First-principles data

At the r²SCAN level, LiScBaSSe2 in Cmcm, no. 63 (remark: without LO-TO splitting) shows a highest-frequency Γ mode without LO–TO splitting of 438 1/cm. At the r²SCAN level, ordered Hf0.75Zr0.25O2 in P-4m2, no. 115 (-0.75% biaxial strain in the (100) plane) (remark: without LO-TO splitting) shows a highest-frequency Γ mode without LO–TO splitting of 676 1/cm. According to PET-OMAD-S (machine-learned potential), ZnNa4Sb2 in R-3m, no. 166 (remark: without LO-TO splitting) has a highest-frequency Γ mode without LO–TO splitting of 288 1/cm. At the r²SCAN level, BeMgGe2As4 in I-4, no. 82 (on the lattice of MgBeSi2As4) (remark: without LO-TO splitting) shows a highest-frequency Γ mode without LO–TO splitting of 508 1/cm. According to HSE12+SOC, La2RhZnC in P4/mmm has a cell volume per atom of 22 Å3/atom. According to r²SCAN, InSiP in R3m, no. 160 has a speed of sound (shear waves, polycrystal) of 3.253 km/s and a Debye temperature (elastic) of 374.7 K. According to PBEsol, Tl2TeS4 in I4/m, no. 87 has a formation energy per atom of -0.1 eV per atom. According to HSE06, SnAl2Pd9 in P-3m1, no. 164 has a cell volume per atom of 15 Å3/atom. At the GW (G0W0@r2SCAN) level, Al4ZnAs4Se in R3m, no. 160 shows a calculated lowest direct band-gap energy E_dir of 2.741 eV. At the SevenNet-0 (machine-learned potential) level, Sc6As3TeSe2 in C2/m, no. 12 shows a lowest zone-centre optic mode frequency (negative when imaginary) of 64.95 1/cm. According to LDA, ordered AgIn1.5Al1.5 in R32, no. 155 has a cell volume per atom of 19 Å3/atom. At the r²SCAN level, body-centered cubic potassium (+1% biaxial strain in the (001) plane) shows an electronic DOS in a window of about ±0.2 eV centered on the Fermi energy of 0.710 states/eV per atom, a mean Fermi velocity ⟨v_F⟩ of 8.881 10⁵ m/s, an orientationally averaged unscreened plasma frequency of 4.231 eV, a bare in-plane plasma frequency ω_p,ab of 4.234 eV, a c-axis unscreened plasma energy of 4.227 eV and a direction-averaged ρλ of 23.01 10⁻¹⁶ Ω m². In the lab, unstrained K (Im-3m) shows a plasma energy of 3.94 eV (from optical plasma edge, core polarisation neglected) and a plasma energy of 3.84 eV (300 K, extrapolated from infrared, Drude fit from infrared). In the lab, unstrained K (bcc, Im-3m) shows a plasma energy of 3.72 eV (optical). At the r²SCAN level, InMo4B2P in P-6m2, no. 187 shows an electronic DOS in a window of about ±0.2 eV centered on the Fermi energy of 0.457 states/eV per atom. According to HISS, gamma-magnesium orthogermanate (-1.5% uniaxial strain along [001]) has a lowest zone-centre optic mode frequency (negative when imaginary) of 213.2 1/cm. At the r²SCAN level, ZrNi2Si2 in I4/mmm shows a ρ_calc of 6.484 g/cm^3, a mean nearest-neighbour distance of 2.381 Å, a unit-cell parameter a of 3.751 Å, a lattice parameter c of 9.639 Å and a mean distance between the zirconium site and the 16 closest atoms of 2.975 Å. In the lab, ZrNi2Si2 (I4/mmm) shows a = 3.75, c = 9.68 Å (diffraction). At the HISS level, ZnCuPt2 in P4/mmm, no. 123 shows an electronic DOS in a window of about ±0.2 eV centered on the Fermi energy of 0.241 states/eV per atom, a mean Fermi velocity ⟨v_F⟩ of 10.96 10⁵ m/s, a G_Hill of 69.28 GPa, a VRH-averaged elastic modulus E of 186.0 GPa, an elastic modulus C11 of 274.3 GPa and an elastic modulus C12 of 164.4 GPa.